{"formula": "Ge2HfN4", "sg": "No. 6", "case": "ε_biax = +4.5% in the (010) plane, all other strains zero", "xc": "DFT (PBEsol)", "remark": "doubtful", "hole effective mass (harmonic mean over directions) [m_e]": 1.573, "strain-induced change in total energy [meV per atom]": 56.97}
{"formula": "Ba2O6TaTi", "sg": "No. 123", "xc": "PET-OMat-S (machine-learned potential)", "average volume per atom [Å³ per atom]": 13.7}
{"formula": "Al2AsP", "sg": "No. 156", "xc": "DFT (PBEsol)", "average volume per atom [Å³ per atom]": 21.6}
{"formula": "AlC4SnTa6", "sg": "No. 187", "xc": "r2SCAN meta-GGA", "ρ_calc [g/cm3]": 13.01, "⟨dNN⟩ [angstrom]": 2.314, "unit-cell parameter a [angstrom]": 3.124, "lattice parameter c [angstrom]": 19.34, "avg. NN distance at the Sn site (6 neighbors) [angstrom]": 2.985}
{"formula": "In3Ni2Pd", "sg": "No. 65", "case": "(001) plane strained biaxially by +2%", "xc": "CHGNet 0.3.0 (machine-learned potential)", "strain-induced change in total energy [meV per atom]": 6.266, "average in-plane stress (tensile positive) [GPa]": 2.562}
{"formula": "AlN4Sc2Y", "sg": "No. 139", "xc": "PET-MAD-S 1.6 (machine-learned potential)", "elastic constant C44 [GPa]": 141.6}
{"formula": "TaNbBi2", "sg": "Pc", "xc": "PET-OMAD-S (machine-learned potential)", "ΔHf [eV atom⁻¹]": 0.36}
{"formula": "Li2MnO2", "sg": "No. 71", "xc": "HSE06 hybrid DFT", "remark": "not the ground state", "net spin moment [μ_B/atom]": 0.60}
{"formula": "clinopyroxene GeMgO3", "xc": "MACE-MPA-0 (machine-learned potential)", "average volume per atom [Å³ per atom]": 11.3, "expt.": "volume 10.88 Å³/atom (293 K, diffraction)"}
{"formula": "K3Ta2NbO9", "sg": "P4/mmm", "xc": "DFT (PBEsol)", "elastic constant C33 [GPa]": 441.4, "elastic constant C44 [GPa]": 97.71}
{"formula": "Ag3NbSe4", "sg": "No. 46", "xc": "PET-OMAD-S (machine-learned potential)", "ΔHf [eV atom⁻¹]": -0.19}
{"formula": "Al4SbAs3", "sg": "P-43m", "case": "-0.75% biaxial strain in the (001) plane", "xc": "DFT (PBEsol)", "remark": "without LO-TO splitting", "highest Γ-point phonon frequency [1/cm]": 384}
{"formula": "Mg3S4Zn", "sg": "No. 221", "case": "(001) plane strained biaxially by -0.75%", "xc": "PET-OMAD-S+D3(BJ) (machine-learned potential)", "lowest Γ-point phonon frequency excluding acoustic modes (imaginary reported as negative) [1/cm]": 68.41}
{"formula": "Hg2STe", "sg": "No. 156", "xc": "SevenNet-0 (machine-learned potential)", "average volume per atom [Å³ per atom]": 32.0}
{"formula": "InN", "sg": "P63/mmc", "xc": "PET-MAD-S 1.6 (machine-learned potential)", "average volume per atom [Å³ per atom]": 12.9, "expt.": "InN (P63mc): volume 15.39 Å³/atom (diffraction)"}
{"formula": "BaCaO6Ru2", "sg": "No. 44", "xc": "HSE06 hybrid DFT", "calculated energy band gap [eV]": 0.00}